Simulation summary

Calculations on 2H-tungsten disulfide (uniaxially strained by -2.25% along [11-20]) with LDA (VWN) yield a hole mass (harmonic mean over directions) of 0.711 m_e. In experiments on WS2 (single layer, P63/mmc), the hole mass is 0.4 m_e (monolayer, film, 110 K, ARPES).
Calculations on sulvanite Cu3NbS4 in P-43m with PBEsol yield a hole mass (harmonic mean over directions) of 0.746 m_e.
With PBE, we obtain for Sc5In3N8 in Pmm2, No. 25 (uniaxially strained by +0.8% along [010]) (remark: doubtful) a hole mass (harmonic mean over directions) of 0.657 m_e.
With GLLB-SC, we obtain for Zr3Si3N8 in R-3m, No. 166 (keeping the Zr3Ge3N8 lattice) a hole mass (harmonic mean over directions) of 0.734 m_e.
Calculations on K3Ta2NbO9 in P4/mmm, No. 123 (shear strain of +4.5% between the [100] and [001] directions) with r²SCAN (remark: doubtful) yield a hole mass (harmonic mean over directions) of 1.524 m_e.
With PBE, we obtain for rutile hafnia a hole mass (harmonic mean over directions) of 2.023 m_e.
With PBE, we obtain for HfSn5N8 in I-4, No. 82 a hole mass (harmonic mean over directions) of 0.428 m_e.
Calculations on YSc3B4O12 in R32, No. 155 with PBEsol yield a hole mass (harmonic mean over directions) of 2.362 m_e.
With LDA, we obtain for Sb2Se3 (antimony triselenide) in Pnma, No. 62 (biaxial ε∥ = -1%, (100) plane) a hole mass (harmonic mean over directions) of 0.351 m_e, an energy relative to the unstrained cell of 1.341 meV/atom and a mean in-plane stress, positive in tension of -0.828 GPa.
Calculations on Al5P3N2 in R3m, No. 160 with r²SCAN (remark: doubtful: the gap is so narrow that the bands may be inverted) yield a hole mass (harmonic mean over directions) of 0.421 m_e.
With PBE, we obtain for ScInGa2O6 in R3, No. 146 (biaxial ε∥ = +1%, (0001) plane) (remark: doubtful) a hole mass (harmonic mean over directions) of 2.232 m_e.
Calculations on A-lanthana with PBE (remark: doubtful) yield a hole mass (harmonic mean over directions) of 1.872 m_e.
With vdW-DF-cx, we obtain for ScAlN2 in R-3m, No. 166 (biaxial ε∥ = +2%, (11-20) plane) a hole mass (harmonic mean over directions) of 0.483 m_e, an energy relative to the unstrained cell of 12.59 meV/atom and a mean in-plane stress, positive in tension of 9.927 GPa.
With PBE, we obtain for alpha-Si3N4 in P31c (+0.8% biaxial strain in the (10-10) plane) (remark: doubtful) a hole mass (harmonic mean over directions) of 1.458 m_e.
Calculations on TiSi3Ge4 in P-43m with PBEsol (remark: doubtful: the gap is so narrow that the bands may be inverted) yield a hole mass (harmonic mean over directions) of 3.132 m_e.
Calculations on SnSi2O6 in C222 with PBEsol (remark: doubtful) yield a hole mass (harmonic mean over directions) of 1.901 m_e.
Calculations on SbSI in Pnma (+2.25% uniaxial strain along [001], other dimensions held) with LDA (remark: doubtful) yield a hole mass (harmonic mean over directions) of 0.547 m_e.
Calculations on YLuSe2F2 in R-3m, No. 166 (biaxial ε∥ = +0.8%, (0001) plane) with PBE yield a hole mass (harmonic mean over directions) of 0.423 m_e, an energy relative to the unstrained cell of 1.209 meV/atom and a mean in-plane stress, positive in tension of 1.152 GPa.
Calculations on CdCaF4 in Cmmm, No. 65 with PBE (remark: doubtful) yield a hole mass (harmonic mean over directions) of 2.416 m_e.
With LDA, we obtain for CdS (cadmium sulphide) in P63mc, No. 186 a hole mass (harmonic mean over directions) of 0.226 m_e. In the lab, CdS (wurtzite, P63mc) shows a hole mass of 0.8 m_e.
Calculations on ScAlO3 (scandium aluminate) in R32, No. 155 (R32 chemical order, 88% hetero-pairs) with PBEsol yield a hole mass (harmonic mean over directions) of 1.235 m_e and an energy relative to the R32 order with 75% unlike pairs of 7.831 meV/atom.
Calculations on LiCuIBr in R3m, No. 160 with PBEsol (remark: doubtful) yield a hole mass (harmonic mean over directions) of 0.847 m_e.
Calculations on TlBiSe2 (thallium bismuth selenide) in R-3m, No. 166 with r²SCAN yield a hole mass (harmonic mean over directions) of 0.168 m_e and a melting point of 1021 K. In the lab, TlBiSe2 (R-3m) shows a melting point of 993 K.
With LDA, we obtain for TaNb3N4 in C2, No. 5 (remark: doubtful: the k-points may have missed a band edge, or a crossing of bands) a hole mass (harmonic mean over directions) of 0.821 m_e.
With r²SCAN, we obtain for NaCl-type rubidium hydride a hole mass (harmonic mean over directions) of 0.928 m_e.
With LDA (VWN), we obtain for cubic cesium lead bromide in Pm-3m, No. 221 a hole mass (harmonic mean over directions) of 0.170 m_e. When CsPbBr3 (Pnma) is measured, the hole mass is 0.26 m_e (angle-resolved photoelectron spectroscopy).
With r²SCAN, we obtain for Ba4Zr3TiO12 in P4/mmm, No. 123 (remark: doubtful) a hole mass (harmonic mean over directions) of 1.496 m_e.
With PBE, we obtain for PbAl2HfO6 in P4/mmm, No. 123 (under an applied pressure of 6 GPa) a hole mass (harmonic mean over directions) of 0.431 m_e.
Calculations on CuTe2I in P21/c, No. 14 (shear strain of +2.25% between the [001] and [010] directions) with PBEsol+D3(BJ) yield a hole mass (harmonic mean over directions) of 0.756 m_e.
With LDA, we obtain for theta-aluminum oxide (uniaxially strained by +1.6% along [010]) a hole mass (harmonic mean over directions) of 4.180 m_e, an energy relative to the unstrained cell of 2.437 meV/atom and a uniaxial stress, positive in tension of 5.493 GPa.
With PBEsol, we obtain for BaPb2Sn3O9 in P4/mmm, No. 123 (uniaxially strained by +1.5% along [110]) (remark: doubtful) a hole mass (harmonic mean over directions) of 1.387 m_e.
Calculations on BaCaTi2O6 in P4/mmm, No. 123 (keeping the BaCaHf2O6 lattice) with PBE (remark: doubtful) yield a hole mass (harmonic mean over directions) of 1.366 m_e.